Computed values

At the DFT (PBEsol) level, Ni2In2SnSb (P-4m2) (remark: without LO-TO splitting) shows a highest zone-center phonon of 191 cm⁻¹. According to DFT (PBEsol), Al3 Os4 Si1 (P4/mmm, no. 123) (cell parameters taken from Fe4Al3Si) (remark: without LO-TO splitting) has a highest zone-center phonon of 500 cm⁻¹. According to PET-OMAD-S (machine-learned potential), Cu2CdGeTe2Se2 (C2) (remark: without LO-TO splitting) has a highest zone-center phonon of 241 cm⁻¹. At the r2SCAN meta-GGA level, B1 indium nitride (remark: without LO-TO splitting) shows a highest zone-center phonon of 283 cm⁻¹. In experiments on InN (F-43m), the highest zone-centre phonon is 457 cm⁻¹ (film, Raman scattering). At the DFT-LDA level, Hf1 Pt1 S4 (P-3m1, no. 164) (+2% (0001) biaxial strain) (remark: without LO-TO splitting) shows a highest zone-center phonon of 330 cm⁻¹. According to r2SCAN meta-GGA, Nb2TiSiC4 (P3m1) (+2.4% uniaxial strain along [11-20], other dimensions held) (remark: without LO-TO splitting) has a highest zone-center phonon of 711 cm⁻¹. At the r2SCAN meta-GGA level, Ag2 S2 Se2 Si1 Zn1 (Fmm2, no. 42) (cell parameters taken from Ag2CdSiS2Se2) (remark: without LO-TO splitting) shows a highest zone-center phonon of 434 cm⁻¹. At the HSE06 hybrid DFT level, Al5 Co1 Y1 (P4/mmm, no. 123) (ε = +3% along [100], all other strain components zero) (remark: without LO-TO splitting) shows a highest zone-center phonon of 396 cm⁻¹. According to HSE06 hybrid DFT, Au3Zn (P4/mmm) (remark: without LO-TO splitting) has a highest zone-center phonon of 166 cm⁻¹. At the PET-OMAD-S (machine-learned potential) level, LaMo2Si2C (P4/mmm) (remark: without LO-TO splitting) shows a highest zone-center phonon of 583 cm⁻¹. At the DFT (PBEsol) level, BaSn2Te3 (P-3m1) (remark: without LO-TO splitting) shows a highest zone-center phonon of 133 cm⁻¹. At the SevenNet-l3i5 (machine-learned potential) level, La2 O6 Pb1 Sr1 (R-3, no. 148) (remark: without LO-TO splitting) shows a highest zone-center phonon of 526 cm⁻¹. At the HSE12 level, inverse Heusler Mn2FeAl (F-43m) (on the lattice of Mn2FeGa) (remark: doubtful; without LO-TO splitting) shows a highest zone-center phonon of 275 cm⁻¹. According to r2SCAN meta-GGA, C3 Ge7 (Imm2, no. 44) (remark: without LO-TO splitting) has a highest zone-center phonon of 617 cm⁻¹. At the r2SCAN+D3(BJ) level, At3 Y1 (Cmcm, no. 63) (remark: without LO-TO splitting) shows a highest zone-center phonon of 168 cm⁻¹. According to MACE-MPA-0 (machine-learned potential), Sb2 Sc1 Ti2 Zr1 (I4mm, no. 107) (remark: without LO-TO splitting) has a highest zone-center phonon of 241 cm⁻¹. At the r2SCAN meta-GGA level, GdOCl (P4/nmm) (remark: without LO-TO splitting) shows a highest zone-center phonon of 566 cm⁻¹. According to DFT (PBEsol), Hf1 N4 V1 Zr2 (P-6m2, no. 187) (remark: without LO-TO splitting) has a highest zone-center phonon of 660 cm⁻¹. According to HSE06 hybrid DFT, Ba1 Ge3 Pd1 (I4mm, no. 107) (remark: without LO-TO splitting) has a highest zone-center phonon of 192 cm⁻¹. According to PET-MAD-S 1.6 (machine-learned potential), Al1 Au2 (Cmc2_1, no. 36) (remark: without LO-TO splitting) has a highest zone-center phonon of 267 cm⁻¹. According to r2SCAN meta-GGA, Mg1 Rh4 Zn3 Zr4 (I4mm, no. 107) (ε = -2.4% along [001], all other strain components zero) (remark: without LO-TO splitting) has a highest zone-center phonon of 334 cm⁻¹. At the DFT (PBEsol) level, HfTiAu2 (P4mm) (remark: without LO-TO splitting) shows a highest zone-center phonon of 254 cm⁻¹. According to DFT (PBEsol), C1 Ge3 Hf1 Pb1 Si2 (Cm, no. 8) (remark: without LO-TO splitting) has a highest zone-center phonon of 702 cm⁻¹. According to rev-vdW-DF2, 1T-niobium ditelluride (P-3m1, no. 164) (-1% strain applied along the [1-100] axis) (remark: without LO-TO splitting) has a highest zone-center phonon of 253 cm⁻¹. As measured, unstrained NbTe2 (monoclinic distorted 1T, C2/m) has a highest zone-centre phonon of 254.1 cm⁻¹ (Raman spectroscopy).